Ni2Te2O9 (Fdd2)
functional: r2SCAN meta-GGA
maximum spin magnetic moment on a single atom: 1.300 μB

Hf₃VO₈ (Pmm2)
functional: WC
maximum spin magnetic moment on a single atom: 1.029 μB

CrAsS₄, 2D form
functional: HSEsol
remark: not the ground state
maximum spin magnetic moment on a single atom: 3.061 μB

NaFeO2 (C2/m)
functional: rSCAN
maximum spin magnetic moment on a single atom: 4.055 μB
measured: NaFeO2 (β, Pna21): ordered moment 4.2 μB (for Fe, 290 K)

K₃PdNiO₄ (Cmcm)
functional: r2SCAN meta-GGA
maximum spin magnetic moment on a single atom: 0.610 μB

YNiBi (F4̄3m), fixed YPdBi cell
functional: vdW-DF2
maximum spin magnetic moment on a single atom: 0.000 μB

LaVO₃ (lanthanum vanadium trioxide) (Pm3̄m)
functional: HSEsol
remark: not the ground state; doubtful
maximum spin magnetic moment on a single atom: 1.772 μB
measured: LaVO3 (distorted perovskite, Pnma): ordered moment 1.3 μB (for V, neutron scattering)

NiAsVO5 (C2/c)
functional: PBE+U
maximum spin magnetic moment on a single atom: 1.910 μB

Sr₂FeP₂O₈ (C2/m)
functional: PBE+U
maximum spin magnetic moment on a single atom: 3.750 μB

diaboleite (H₄Pb₂CuO₄Cl₂)
functional: GGA-PBEsol
maximum spin magnetic moment on a single atom: 0.603 μB

Cs₂K₄Ni₂O₅ (P4₂/mnm)
functional: PBE+U
maximum spin magnetic moment on a single atom: 1.590 μB

Cd₂MnTe₃ (Cm), uniaxial strain ε = +1% along [010]
functional: DFT-LDA
maximum spin magnetic moment on a single atom: 4.559 μB